Computed values

With DFT-PBEsol, we obtain for chalcopyrite magnesium silicon nitride an ε(0) of 9.0. Measurements on MgSiN2 (Pna21) find a static permittivity of 10 (powder).